Simulation summary

r2SCAN+D3(BJ) predicts that rhombohedral AuSTeY [R-3m] has an atomic volume of 25.0 Å³ per atom.
HSE predicts that rhombohedral CCrNTi [R3m] (at a pressure of 7.5 GPa) has an atomic volume of 9.2 Å³ per atom.
GGA-PBEsol predicts that Ti2Pd2GeSi [R3m] (-1.2% biaxial strain in the (0001) plane) has an atomic volume of 16.4 Å³ per atom.
r²SCAN predicts that hexagonal Al2MnSi [P63/mmc] has an atomic volume of 13.6 Å³ per atom.
GGA-PBEsol gives Li2InI3 [P-4m2] (at 4 GPa) an atomic volume of 28.0 Å³ per atom.
r²SCAN gives orthorhombic IrMnMoSi [Imm2] (remark: doubtful) an atomic volume of 13.4 Å³ per atom.
OFR2 gives tetragonal Al6Co3NiTi2 [I4mm] an atomic volume of 12.8 Å³ per atom.
r²SCAN gives zinc-blende BP [F-43m] (-3.6% biaxial strain in the (111) plane) an atomic volume of 10.9 Å³ per atom. As measured, unstrained BP (F-43m) has a volume of 11.68 Å³/atom (diffraction).
PET-OMat-S (machine-learned potential) predicts that orthorhombic C4HfTa3 [Cmmm] has an atomic volume of 11.5 Å³ per atom.
GGA-PBEsol gives Ga4SnSb2Te [I-42m] an atomic volume of 29.1 Å³ per atom.
BEEF-vdW gives orthorhombic As4GaIn4P [Imm2] (uniaxial [010] strain of -1.6%) an atomic volume of 28.0 Å³ per atom.
r2SCAN+SOC predicts that orthorhombic Ba2Bi3PZn4 [C222] has an atomic volume of 26.5 Å³ per atom.
PET-OMat-S (machine-learned potential) gives tetragonal Mn3Pt2 [P4/mmm] (remark: not the ground state) an atomic volume of 14.6 Å³ per atom.
GGA-PBEsol gives FrYS2 [P63/mmc] an atomic volume of 28.6 Å³ per atom.
rMS-RPBEl predicts that orthorhombic MoSi2W [Imm2] has an atomic volume of 14.7 Å³ per atom.
r²SCAN gives tetragonal BeCd2MgTe4 [P-42m] an atomic volume of 31.3 Å³ per atom.